Simulation summary

## TiW₂NbO₈ (space group Cmm2), (010) facet, d_slab = 3.4 Å
HSE06 results
computed band-gap energy: 0.00 eV

## VSn2S4Se2 (space group C2/m), sheet, 2 layers
r2SCAN+D3(BJ) results
remark: doubtful: the gap is so narrow that the bands may be crossed or inverted
computed band-gap energy: 0.06 eV

## TaRuSi (space group P2₁/m), (010) facet, d_slab = 7.4 Å
r²SCAN results
computed band-gap energy: 0.00 eV
observed: bulk TaRuSi (oI36, Ima2): band gap 0 eV (a metal, no gap)

## Ca2Pb (space group Pnma), (100) surface, 14.7 Å film
HSEsol results
computed band-gap energy: 0.51 eV
observed: bulk Ca2Pb (Pnma): band gap 0.46 eV (temperature dependence of resistivity)

## WMo₂SSe₅ (space group Cm)
rev-vdW-DF2 results
computed band-gap energy: 0.85 eV

## MgCd₂Se₃ (space group C2/m)
r2SCAN+rVV10 results
computed band-gap energy: 0.49 eV

## NaVF₄ (space group P2₁/c), (001) facet, d_slab = 11.0 Å
PBEsol results
computed band-gap energy: 0.00 eV

## Ti₆In₂N (space group P3̄m1)
LDA results
computed band-gap energy: 0.00 eV

## KYO₂ (space group P6₃/mmc), (112̄0) facet, d_slab = 8.6 Å
r2SCAN+D3(BJ) results
computed band-gap energy: 2.51 eV

## HgZnCd2S4 (space group Amm2)
HSE06 results
computed band-gap energy: 1.59 eV

## Y₃Cu₂Zn₄, (001)-cut slab, around 8 Å in thickness, indices relative to the ordered structure's axes, outermost Y exchanged for La
PBEsol results
computed band-gap energy: 0.00 eV

## AlGa₃Ge₂O₁₀ (space group Cm)
r²SCAN results
computed band-gap energy: 3.74 eV

## La₃Pt₄Ge₂ (space group C2/m), (010) facet, d_slab = 4.3 Å
HSE06 results
computed band-gap energy: 0.00 eV

## HfCo₄Ge₆ (space group I4̄2m), (001) facet, d_slab = 12.8 Å
HSE06 results
computed band-gap energy: 0.00 eV

## CsNaMgO₂ (space group C2/c)
LDA results
computed band-gap energy: 3.00 eV

## Ni₄CuRhAl₈ (space group Cmmm)
HSE06 results
computed band-gap energy: 0.00 eV

## Ag₂CrO₂, (101̄0)-cut slab, ca. 10 Å thick, outermost silver exchanged for gold
HSE06 results
computed band-gap energy: 0.00 eV

## CdHg3ZnTe5 (space group Imm2), (100) surface, 6.8 Å film
HLE16 results
computed band-gap energy: 1.40 eV

## TaAs (space group P6₃/mmc)
HSE06 results
computed band-gap energy: 0.00 eV

## SrMnGe (space group P4/nmm), (100) facet, d_slab = 9.9 Å
PBEsol+DMFT results
computed band-gap energy: 0.00 eV

## Sc2InN3 (space group Pmmn)
HSE06 results
computed band-gap energy: 2.03 eV

## Y₆PdCu₅ (space group Cmmm), (010) facet, d_slab = 7.3 Å
PBEsol results
computed band-gap energy: 0.00 eV

## CrMn₅ (space group Amm2)
BEEF-vdW results
computed band-gap energy: 0.00 eV

## Pb₃Sn₂Se₅ (space group Immm), (001) facet, d_slab = 10.7 Å
GAM results
remark: doubtful: the gap is so narrow that the bands may be crossed or inverted
computed band-gap energy: 0.04 eV